rhombohedral Sc4Sb3AsO12 (space group R3m, No. 160)
functional: MACE-MPA-0+D3(BJ) (machine-learned potential)
Voigt–Reuss–Hill shear modulus: 36.57 GPa
Hill-averaged Young's modulus: 95.91 GPa
C11: 192.4 GPa
C12: 96.97 GPa
C13: 43.27 GPa
C33: 91.19 GPa

cubic Pt8In15Fe (space group F-43m, No. 216)
functional: DFT (r2SCAN)
unit cell dimension a: 12.75 Å

triclinic Fe3Al2Si3 (space group P-1, No. 2)
functional: hybrid DFT (HSE06)
theoretical largest spacing between adjacent energy levels near the Fermi level: 1.065 eV
theoretical energy separation between the highest filled and lowest empty states: 1.065 eV
experimental value: band gap 0.18 eV (polycrystal, Arrhenius plot of resistivity)

rock-salt PbPo (001), 13.1 Å thick layer
functional: DFT (PBEsol)
ionisation energy: 4.52 eV

FeRu2Ni2Cu (space group C2)
functional: DFT (r2SCAN)
remark: not the ground state; doubtful
mixing enthalpy with respect to C2 Ru3Ni2Cu and C2 Fe3Ni2Cu: 62.90 meV atom⁻¹

Rh2Pd (space group P-3m1)
functional: DFT (PBEsol)
density of states within about 0.4 eV of the Fermi energy: 1.555 states/eV per atom

rhombohedral Ge2SnN4 (space group R3m, No. 160)
functional: DFT (PBEsol)
bulk modulus K: 205 GPa

TiPt2S3Se3 (space group Cm), neutral Se-on-Pt antisite (next to 3 S and 3 Se), 27-atom cell, from the pure elements
functional: r2SCAN+D3(BJ)
energy of formation: 1.99 eV

ScMnPt2 (space group I4/mmm)
functional: DFT (PBEsol)
bulk modulus K: 171 GPa

hexagonal CrRh3 (11-20) (space group P-6m2, No. 187), 5.3 Å thick layer
functional: DFT (PBEsol)
WF: 4.69 eV

delafossite LaCuO2 (space group R-3m, No. 166), titanium incorporated on the copper sublattice, substituted fraction x = 1/8
functional: DFT (PBEsol)
remark: doubtful
substitutional energy: -0.20 eV

tetragonal Ga2S2Te (space group I41md, No. 109), bromine incorporated on the tellurium sublattice, substituted fraction x = 1/6
functional: r2SCAN+D3(BJ)
total magnetic moment per cell: 1 μB
largest on-site spin moment: 0.136 μB

Nb4MnRuIr6 (space group C2/m)
functional: PET-OMat-S (machine-learned potential)
V/N: 15.3 A^3/atom

ZrNi6Si4 (space group P-6m2)
functional: hybrid DFT (HSE06)
remark: doubtful: the average over energy may be far from the value at the Fermi level itself, and can even change the other way
density of states within about 0.4 eV of the Fermi energy: 0.350 states/eV per atom

hexagonal MgRuAs (10-10) (space group P-62m, No. 189), 5.8 Å thick layer
functional: DFT (PBEsol)
surface energy: 1.55 J/m^2

wolframite-type NiMoO4
functional: DFT (r2SCAN)
remark: not the ground state
magnetic moment per atom: 0.33 μB per atom

4H-ZnS, zirconium incorporated on the zinc sublattice (site 2 of 2), substituted fraction x = 1/16
functional: DFT (LDA)
remark: doubtful: the moment doesn't fit the electron count, so bands are partly filled on this k-mesh
theoretical largest spacing between adjacent energy levels near the Fermi level: 1.924 eV
theoretical energy separation between the highest filled and lowest empty states: 0.000 eV
experimental value: undoped ZnS (4H, P63mc): band gap 3.85 eV

monoclinic ScSbS3 (space group P21/m, No. 11), sheet, 1-layer
functional: r2SCAN+D3(BJ)
conduction-band effective mass: 0.58 m_e

orthorhombic YGeBi (space group Cmcm, No. 63), neutral vacant yttrium site, 30-atom supercell, referenced to the pure elements
functional: DFT (r2SCAN)
remark: doubtful
energy of formation: 3.41 eV

tetragonal VW2GeSi5 (space group I4mm, No. 107), neutral antisite germanium on the silicon sublattice (site 3 of 5), 36 atoms per supercell
functional: DFT (r2SCAN)
density of states within about 0.4 eV of the Fermi energy: 0.246 states/eV per atom

purple plague (AuAl2) (space group Fm-3m, No. 225), sodium incorporated on the aluminum sublattice, 6.25% Na doping
functional: DFT (r2SCAN)
density of states within about 0.4 eV of the Fermi energy: 0.314 states/eV per atom

monoclinic Ba2BiSbO6
functional: hybrid DFT (HSE06)
median optical transition energy: 8.498 eV

KMnCl3 (space group P4/mbm)
functional: DFT (r2SCAN)
remark: not the ground state
V/N: 24.8 A^3/atom

cubic AgInSn (space group F-43m, No. 216)
functional: hybrid DFT (HSE06)
remark: doubtful
density of states within about 0.4 eV of the Fermi energy: 0.278 states/eV per atom